W2Se3Te (P3m1, #156), phosphorus dopant on a tellurium site, 1 in every 4 substituted by HSE03 (remark: doubtful) => calculated max. energy gap near E_F 0.807 eV, total spin magnetic moment of the cell 0.500 Bohr magnetons, maximum local spin moment 0.067 Bohr magnetons
InAl5N6 (P3m1), Si substituting for N (site 6 of 6), 1 in 24 by HSE06 => calculated max. energy gap near E_F 0.490 eV, calculated electronic gap between occupied and empty levels 0.000 eV
rhombohedral BFO (R3c, #161), neutral oxygen vacancy, cell size N_atoms = 40 by r2SCAN => calculated max. energy gap near E_F 0.840 eV, calculated electronic gap between occupied and empty levels 0.840 eV
TiSi2O6 (C222, #21), neutral silicon vacancy, cell size N_atoms = 36 by PBE => calculated max. energy gap near E_F 2.475 eV, calculated electronic gap between occupied and empty levels 2.475 eV
tungsten(IV) selenide (WSe2), neutral tungsten vacancy in a sheet, cell size N_atoms = 36 by HSE06 (remark: doubtful: a hybrid seldom loses a moment, so this one has probably kept a false state from its start) => calculated max. energy gap near E_F 1.007 eV, calculated electronic gap between occupied and empty levels 0.612 eV, total spin magnetic moment of the cell 0.000 Bohr magnetons, maximum local spin moment 0.000 Bohr magnetons
wurtzite carborundum, nitrogen dopant on a carbon site, 1 in every 24 substituted by BLYP => calculated max. energy gap near E_F 2.604 eV, calculated electronic gap between occupied and empty levels 0.000 eV [measured: undoped SiC (2H, P63mc): band gap = 3.2 eV]
HfSn3O8 (Pmmm), neutral O vacancy (site 4 of 4), 24-atom cell by PBE => calculated max. energy gap near E_F 0.816 eV, calculated electronic gap between occupied and empty levels 0.816 eV
HgMgS2 (P-4m2, #115) by HSEsol => calculated max. energy gap near E_F 1.992 eV, calculated electronic gap between occupied and empty levels 1.992 eV
Ga2Al2SiO8 (C2/m) by LDA => calculated max. energy gap near E_F 3.548 eV, calculated electronic gap between occupied and empty levels 3.548 eV
PtK2S2 (C2/m, #12), copper dopant on a platinum site, 1 in every 7 substituted by PBE => calculated max. energy gap near E_F 0.788 eV, calculated electronic gap between occupied and empty levels 0.311 eV
Mn2TiSnO6 (R3) by HSE06 => calculated max. energy gap near E_F 2.826 eV, calculated electronic gap between occupied and empty levels 2.826 eV, maximum local spin moment 4.237 Bohr magnetons
Sn3S5Se (P3m1), Te substituting for S (site 1 of 5), 1 in 20 by HSE06@PBE => calculated max. energy gap near E_F 1.375 eV, calculated electronic gap between occupied and empty levels 1.375 eV
α-magnesium dihydride, neutral hydrogen vacancy, cell size N_atoms = 48 by PBEsol => calculated max. energy gap near E_F 1.980 eV, calculated electronic gap between occupied and empty levels 0.472 eV
MoW3Se8 (P-6m2, #187) by r2SCAN+rVV10 => calculated max. energy gap near E_F 0.905 eV, calculated electronic gap between occupied and empty levels 0.905 eV
scheelite-type lutetium vanadate, neutral oxygen vacancy, cell size N_atoms = 24 by PBE => calculated max. energy gap near E_F 1.788 eV, calculated electronic gap between occupied and empty levels 0.000 eV [measured: undoped LuVO4 (I41/amd): band gap = 3.87 eV (luminescence excitation spectra)]
Y3LaO6 (P3m1, #156), neutral oxygen self-interstitial, cell size N_atoms = 30 by B3LYP+D3(BJ) => calculated max. energy gap near E_F 5.785 eV, calculated electronic gap between occupied and empty levels 5.785 eV
Bi5SbSeTe8, neutral bismuth-on-tellurium antisite defect (site 2 of 8) in a sheet, cell size N_atoms = 30 by r2SCAN+D4 => calculated max. energy gap near E_F 1.020 eV, calculated electronic gap between occupied and empty levels 0.000 eV
Ru4GeSi3 (R3) by r2SCAN => calculated max. energy gap near E_F 0.249 eV, calculated electronic gap between occupied and empty levels 0.249 eV
Cd3ZnS4 (P-43m, #215), selenium dopant on a sulfur site, 1 in every 16 substituted by LDA => calculated max. energy gap near E_F 0.841 eV, calculated electronic gap between occupied and empty levels 0.841 eV
Cd3SSe2 (Cm, #8), neutral cadmium vacancy (site 1 of 6), cell size N_atoms = 36 by vdW-DF (remark: doubtful: the moment doesn't fit the electron count, so bands are partly filled on this k-mesh) => calculated max. energy gap near E_F 1.030 eV, calculated electronic gap between occupied and empty levels 0.000 eV
ZrHf3S7Se (P1, #1), niobium dopant on a hafnium site (site 2 of 3), 1 in every 6 substituted by HSE06 => calculated max. energy gap near E_F 0.312 eV, calculated electronic gap between occupied and empty levels 0.000 eV
ZnHgSSe (R3m, #160), neutral sulfur vacancy, cell size N_atoms = 28 by revPBE+D3(BJ) => calculated max. energy gap near E_F 1.322 eV, calculated electronic gap between occupied and empty levels 1.322 eV
B2PN (P-4m2), Se substituting for P, 1 in 8 by r2SCAN => calculated max. energy gap near E_F 0.691 eV, calculated electronic gap between occupied and empty levels 0.000 eV
SnMg2SiN4 (I-4, #82) by PBEsol+D3(BJ) => calculated max. energy gap near E_F 2.124 eV, calculated electronic gap between occupied and empty levels 2.124 eV